Simulation summary

zinc blende SiGe (F-43m, No. 216), +4.5% shear strain between [001] and [110] by vdW-DF-cx -> energy relative to the unstrained structure 9.274 meV/atom, τ 3.056 GPa
SnCdAs2 (P-4m2, No. 115) by r2SCAN -> ΔHf -0.18 eV/atom [expt.: SnCdAs2 (I-42d): formation enthalpy -60.7 kJ/mol]
PbF3 (Fm-3m, No. 225), on the lattice of SnF3 by PBEsol -> static dielectric constant κ 10.2
SnTaBa2O6 (P4/mmm, No. 123), at 8 GPa by HSE03 -> density of states within about 0.2 eV of the Fermi energy 0.178 states/eV per atom
TaZrSeTe3 (P3m1, No. 156) by LDA -> mean atomic volume 25.2 Å3/atom
VNbS5 (P2_1/m, No. 11) by r2SCAN+D3(BJ) -> computed energy band gap 0.19 eV
HfBi2CaO6 (R3, No. 146), -1.2% biaxial strain in the (0001) plane by r2SCAN -> mean atomic volume 14.8 Å3/atom
Ir5Ru (Cmmm, No. 65) by r2SCAN -> cell parameter a 3.832 Å, lattice parameter b 11.50 Å, c-axis lattice parameter 3.833 Å, crystallographic density Dx 20.88 g/cm3, avg. NN distance rNN 2.696 Å, minimum first-shell distance around Ru 2.691 Å
CoLuSi (P4/nmm, No. 129) by SevenNet-0 (machine-learned potential) -> lowest zone-center optical phonon frequency (negative if imaginary) 86.27 1/cm
ZnCdMg2O4 (R-3m, No. 166) by LDA (remark: doubtful: it includes the strain energy of another functional's geometry) -> ΔHf -2.29 eV/atom
SiH3I (Pmn21), at 4.5 GPa by LDA -> mean atomic volume 13.2 Å3/atom [expt.: SiH3I (P21/c) at ambient pressure: volume 19.59 Å³/atom (diffraction)]
Ti4Se5Te3 (P3m1) by BEEF-vdW -> ΔHf -0.82 eV/atom